NbKSe2 (space group #194)
functional: optB88-vdW
second-order elastic constant C33: 125.3 GPa
second-order elastic constant C44: 38.75 GPa
Poisson's ratio ν_H in the Hill approximation: 0.234
longitudinal wave speed c_L in a polycrystal: 4.659 km/s
polycrystalline transverse sound velocity: 2.744 km/s
Θ_D (elastic): 317.4 K

SrAt2 (space group #164), on the lattice of CaAt2
functional: r2SCAN+D3(BJ)
second-order elastic constant C33: 34.15 GPa
second-order elastic constant C44: 9.83 GPa
Poisson's ratio ν_H in the Hill approximation: 0.318

Nb3TiB2Sn2 (space group #156), on the lattice of Nb3TiC2Sn2
functional: r²SCAN
second-order elastic constant C33: 314.2 GPa
second-order elastic constant C44: 137.5 GPa
Poisson's ratio ν_H in the Hill approximation: 0.268
longitudinal wave speed c_L in a polycrystal: 6.328 km/s
polycrystalline transverse sound velocity: 3.562 km/s
Θ_D (elastic): 471.4 K

HfPt2Se5Te (space group P3m1)
functional: r2SCAN+rVV10
second-order elastic constant C33: 27.32 GPa
second-order elastic constant C44: 17.49 GPa
Poisson's ratio ν_H in the Hill approximation: 0.225

ZnRu3Zr8 (space group #123)
functional: r²SCAN
second-order elastic constant C33: 177.4 GPa
second-order elastic constant C44: 65.71 GPa
Poisson's ratio ν_H in the Hill approximation: 0.303
longitudinal wave speed c_L in a polycrystal: 5.199 km/s
polycrystalline transverse sound velocity: 2.764 km/s
Θ_D (elastic): 342.1 K

ZrCo2Si2 (space group #139)
functional: HSE
second-order elastic constant C33: 369.4 GPa
second-order elastic constant C44: 139.9 GPa
Poisson's ratio ν_H in the Hill approximation: 0.229
longitudinal wave speed c_L in a polycrystal: 7.597 km/s
polycrystalline transverse sound velocity: 4.502 km/s
Θ_D (elastic): 629.5 K

HgCu2Sc3 (space group #123)
functional: SG4
second-order elastic constant C33: 133.2 GPa
second-order elastic constant C44: 59.82 GPa
Poisson's ratio ν_H in the Hill approximation: 0.297
longitudinal wave speed c_L in a polycrystal: 4.633 km/s
polycrystalline transverse sound velocity: 2.488 km/s
Θ_D (elastic): 315.1 K

CO2 (space group P42/mnm), at 4 GPa
functional: BEEF-vdW
second-order elastic constant C33: 36.31 GPa
second-order elastic constant C44: 13.37 GPa
Poisson's ratio ν_H in the Hill approximation: 0.390
experimental value: CO2 (Pa-3) at ambient pressure: Poisson's ratio 0.26 (80 K)

AlCuAg2Sc4 (space group #166)
functional: GGA-PBEsol
second-order elastic constant C33: 169.2 GPa
second-order elastic constant C44: 32.80 GPa
Poisson's ratio ν_H in the Hill approximation: 0.326
longitudinal wave speed c_L in a polycrystal: 5.058 km/s
polycrystalline transverse sound velocity: 2.571 km/s
Θ_D (elastic): 323.4 K

Ga2PdRh2MnTi2 (space group #115)
functional: GGA-PBEsol
second-order elastic constant C33: 263.6 GPa
second-order elastic constant C44: 111.0 GPa
Poisson's ratio ν_H in the Hill approximation: 0.326
longitudinal wave speed c_L in a polycrystal: 5.871 km/s
polycrystalline transverse sound velocity: 2.984 km/s
Θ_D (elastic): 417.5 K

SnO2 (space group I-42d)
functional: r²SCAN
second-order elastic constant C33: 13.74 GPa
second-order elastic constant C44: 4.50 GPa
Poisson's ratio ν_H in the Hill approximation: 0.309
longitudinal wave speed c_L in a polycrystal: 2.378 km/s
polycrystalline transverse sound velocity: 1.251 km/s
Θ_D (elastic): 147.8 K
experimental value: SnO2 (P42/mnm): Poisson's ratio 0.29 (single crystal, Voigt-Reuss-Hill average of ultrasonic elastic constants); SnO2 (cassiterite, P42/mnm): transverse speed of sound 3.4 km/s; SnO2 (rutile, P42/mnm): longitudinal speed of sound 7.062 km/s (298 K, Hill average from single-crystal constants, ultrasonic pulse), Debye temperature 554.8 K (298 K, from elastic constants, Hill average of measured single-crystal constants)

LiMgP (space group #129)
functional: HSE
second-order elastic constant C33: 120.5 GPa
second-order elastic constant C44: 61.16 GPa
Poisson's ratio ν_H in the Hill approximation: 0.185
longitudinal wave speed c_L in a polycrystal: 7.675 km/s
polycrystalline transverse sound velocity: 4.773 km/s
Θ_D (elastic): 624.6 K

La2MnCo3P4 (space group P-4m2)
functional: HSE
second-order elastic constant C33: 183.1 GPa
second-order elastic constant C44: 115.8 GPa
Poisson's ratio ν_H in the Hill approximation: 0.247
longitudinal wave speed c_L in a polycrystal: 6.080 km/s
polycrystalline transverse sound velocity: 3.525 km/s
Θ_D (elastic): 473.9 K

TlKBr2 (space group #166), on the lattice of KTlI2
functional: DFT-LDA
second-order elastic constant C33: 17.56 GPa
second-order elastic constant C44: 7.75 GPa
Poisson's ratio ν_H in the Hill approximation: 0.214
longitudinal wave speed c_L in a polycrystal: 2.071 km/s
polycrystalline transverse sound velocity: 1.249 km/s
Θ_D (elastic): 120.8 K

Ga4B3N7 (space group #160)
functional: HSE
second-order elastic constant C33: 652.9 GPa
second-order elastic constant C44: 118.5 GPa
Poisson's ratio ν_H in the Hill approximation: 0.306
empirically predicted hardness H_V: 16.50 GPa
longitudinal wave speed c_L in a polycrystal: 8.502 km/s
polycrystalline transverse sound velocity: 4.492 km/s

RhNiAl3 (space group #156)
functional: r²SCAN
second-order elastic constant C33: 304.2 GPa
second-order elastic constant C44: 82.66 GPa
Poisson's ratio ν_H in the Hill approximation: 0.274
longitudinal wave speed c_L in a polycrystal: 6.808 km/s
polycrystalline transverse sound velocity: 3.799 km/s
Θ_D (elastic): 516.7 K

CaRbSbCl6 (space group #149)
functional: HSE
second-order elastic constant C33: 11.34 GPa
second-order elastic constant C44: 5.59 GPa
Poisson's ratio ν_H in the Hill approximation: 0.327
longitudinal wave speed c_L in a polycrystal: 2.815 km/s
polycrystalline transverse sound velocity: 1.427 km/s
Θ_D (elastic): 146.0 K

Cu2TeBr6 (space group #148)
functional: rev-vdW-DF2
second-order elastic constant C33: 22.03 GPa
second-order elastic constant C44: 5.16 GPa
Poisson's ratio ν_H in the Hill approximation: 0.298

Rh5Ag2 (space group #139)
functional: GGA-PBEsol
second-order elastic constant C33: 292.6 GPa
second-order elastic constant C44: 105.3 GPa
Poisson's ratio ν_H in the Hill approximation: 0.298
longitudinal wave speed c_L in a polycrystal: 5.402 km/s
polycrystalline transverse sound velocity: 2.900 km/s
Θ_D (elastic): 396.6 K

Ru2LaSrGe2 (space group #99)
functional: HISS
second-order elastic constant C33: 32.89 GPa
second-order elastic constant C44: 27.68 GPa
Poisson's ratio ν_H in the Hill approximation: 0.199
longitudinal wave speed c_L in a polycrystal: 3.824 km/s
polycrystalline transverse sound velocity: 2.343 km/s
Θ_D (elastic): 271.3 K

Al3Ra2BaSi3H3 (space group #146)
functional: GGA-PBEsol
second-order elastic constant C33: 67.52 GPa
second-order elastic constant C44: 42.34 GPa
Poisson's ratio ν_H in the Hill approximation: 0.202
longitudinal wave speed c_L in a polycrystal: 4.590 km/s
polycrystalline transverse sound velocity: 2.807 km/s
Θ_D (elastic): 333.1 K

SnTiS2Se2 (space group #164)
functional: r2SCAN+rVV10
second-order elastic constant C33: 34.01 GPa
second-order elastic constant C44: 8.11 GPa
Poisson's ratio ν_H in the Hill approximation: 0.251

Au3Zr5 (space group #123)
functional: GGA-PBEsol
second-order elastic constant C33: 158.2 GPa
second-order elastic constant C44: 64.68 GPa
Poisson's ratio ν_H in the Hill approximation: 0.365
longitudinal wave speed c_L in a polycrystal: 4.190 km/s
polycrystalline transverse sound velocity: 1.932 km/s
Θ_D (elastic): 238.1 K

ZrHfSbP (space group #187), on the lattice of HfZrAsP
functional: GGA-PBEsol
second-order elastic constant C33: 281.2 GPa
second-order elastic constant C44: 172.6 GPa
Poisson's ratio ν_H in the Hill approximation: 0.287
longitudinal wave speed c_L in a polycrystal: 5.684 km/s
polycrystalline transverse sound velocity: 3.107 km/s
Θ_D (elastic): 389.5 K